Calculated properties

## Ag4Cd2SiGeS4Se4 [Amm2]
HSE06 results
ΔE_mix vs. Fmm2 Ag2CdSiS2Se2 and Fmm2 Ag2CdGeS2Se2: 0.738 meV per atom

## CsPdBr3 [C2/m], (010) surface, 5.4 Å film
rev-vdW-DF2 results
ionisation energy: 6.17 eV

## monoclinic MgZn3SeTe3 [Cm]
r²SCAN results
lattice parameter along the a axis: 15.93 angstrom
length of lattice vector b: 4.293 angstrom
unit-cell edge length c: 7.447 angstrom

## tetragonal YPd5Sn [P4/mmm], Sc_Y, 25% Sc
HSE06 results
DOS near E_F (about ±0.4 eV): 0.167 states/eV per atom

## orthorhombic NbWCo3Ni3 [Amm2]
PET-OMat-S (machine-learned potential) results
mean atomic volume: 11.9 Å³/atom

## tetragonal Ta2CrPd9 [P4/mmm], neutral B_i, 24-atom cell
r²SCAN results
maximum host-atom displacement Δr_max: 0.166 angstrom

## orthorhombic Ga4NPAs2 [Pmm2], Sb_N, 1 in 4
r²SCAN results
lattice parameter along the a axis: 3.834 angstrom
length of lattice vector b: 7.677 angstrom
unit-cell edge length c: 5.400 angstrom
average bond length at the dopant site (4 nearest neighbors): 2.601 angstrom
relative variation of the volume per atom: 5.414 %

## (10-10) rhombohedral MnHfF6 surface [R-3], 6.7 Å film
HISS results
electron affinity (EA): 2.68 eV

## (101) tetragonal Rh4PtGa5 surface [P4/mmm], 8.6 Å film
PBEsol results
E_surf: 2.05 J m⁻²

## GaBiO4 [Cmmm]
HSE06 results
computed band gap: 0.77 eV

## monoclinic In3AlPAs3 [Pm], Cd_Al, 1 in 4
r²SCAN results
substitution energy E_sub: 1.36 eV

## (100) tetragonal YPd2Si2 surface [I4/mmm], 6.1 Å film
r²SCAN+SOC results
vacuum work function: 4.26 eV

## tetragonal MgInAl [P4/nmm]
PBEsol results
mean atomic volume: 20.9 Å³/atom

## tetragonal ThOPo [P4/nmm]
PBEsol results
lattice parameter along the a axis: 4.051 angstrom
unit-cell edge length c: 8.737 angstrom

## trigonal U2PN2 [P-3m1]
PBEsol results
lattice parameter along the a axis: 3.735 angstrom
unit-cell edge length c: 6.420 angstrom
density: 11.45 g cm⁻³
average nearest-neighbor distance: 2.341 angstrom
smallest interatomic separation: 2.226 angstrom
measured: a = 3.802 Å (hexagonal La2O3 type)

## triclinic copper tungstate [P-1], Ni_W, 1 in 4
r²SCAN+rVV10 results
remark: not the ground state; doubtful: the cell isn't fully relaxed
computed electronic gap between occupied and empty levels: 0.000 eV

## (100) tetragonal ZrNi2Si2 surface [P4/nmm], 3.8 Å film
PBEsol results
computed band gap: 0.00 eV

## InGa2AlP4 [I-4], Zn substituting for Al, 1 in 5
r²SCAN results
lattice parameter along the a axis: 5.575 angstrom
unit-cell edge length c: 11.09 angstrom
average bond length at the dopant site (4 nearest neighbors): 2.373 angstrom
relative variation of the volume per atom: -0.177 %

## D019 WIr3 [P63/mmc], Pt substituting for W, 1 in 6
HSE06 results
DOS near E_F (about ±0.4 eV): 0.528 states/eV per atom

## tetragonal cadmium tin arsenide [P-4m2], neutral V_Sn, 32-atom cell
r²SCAN results
mean radial displacement of the defect's first coordination shell (positive outward): -0.400 angstrom
maximum host-atom displacement Δr_max: 0.414 angstrom

## (001) orthorhombic V11Fe surface [Immm], 12.4 Å film
r²SCAN results
E_surf: 2.81 J m⁻²

## ZrMoSi [Pnma], (100) surface, 13.9 Å film
r²SCAN results
vacuum work function: 3.01 eV

## Nb8Mo, film with its surfaces parallel to the (110) planes, about 14 Å thick, with Ti for the outermost Nb
PBEsol results
magnetic moment per atom: 0.30 μB per atom

## monoclinic CdZn2O3 [P21], neutral V_Zn (site 1 of 2), 24-atom cell, from the pure elements
LDA results
E_form: 6.35 eV

## monoclinic CaY3Zr2N6 [C2/m]
r²SCAN results
lattice parameter along the a axis: 14.67 angstrom
length of lattice vector b: 3.371 angstrom
unit-cell edge length c: 6.782 angstrom

## triclinic In4Al3AsSb6 [P1], neutral V_Sb (site 2 of 6), 28-atom cell, from the pure elements
PBEsol results
E_form: 2.56 eV

## tetragonal Bi2OS2 [P4/nmm]
HSE06+SOC results
computed largest energy gap near the Fermi level: 1.006 eV
computed electronic gap between occupied and empty levels: 1.006 eV
measured: optical gap = 0.99 eV (from a Tauc plot that assumes a direct transition, at an unstated temperature, by diffuse reflectance, on a powder)

## tetragonal HfCoIn5 [P4/mmm], neutral Co_In (12-fold site), 28-atom cell, from the pure elements
PBEsol results
E_form: -0.06 eV

## Hf5Si3 [P-31m]
r²SCAN+SOC results
DOS near E_F (about ±0.4 eV): 0.462 states/eV per atom

## triclinic Sc5O2 [P-1], neutral V_Sc (site 3 of 3), 28-atom cell, Sc-rich
LDA results
remark: doubtful: it includes the strain energy of another functional's geometry
E_form: 2.54 eV

## La2IrAg [R-3m], (11-20) surface, 12.6 Å film
r²SCAN+SOC results
vacuum work function: 3.08 eV

## 1T-tantalum disulfide, Ga_Ta, 1 in 9
r²SCAN+D3(BJ) results
lattice parameter along the a axis: 3.401 angstrom
unit-cell edge length c: 5.843 angstrom
average bond length at the dopant site (6 nearest neighbors): 2.442 angstrom
relative variation of the volume per atom: 0.809 %